Simulation summary

trirutile CoSb2O6 by r²SCAN => atomic volume 11.3 Å³/atom; vs experiment: volume = 11.14 Å³/atom (diffraction)
HfTaV4 intermetallic (space group P4/mmm, #123) by r²SCAN => atomic volume 16.2 Å³/atom
fcc Ir (space group Fm-3m, #225), spin polarization neglected by r²SCAN+rVV10 => atomic volume 14.1 Å³/atom; vs experiment: Ir (Fm-3m): volume = 14.15 Å³/atom (diffraction)
yttrium palladium telluride YPd5Te (space group P4/mmm, #123) by r²SCAN => atomic volume 18.3 Å³/atom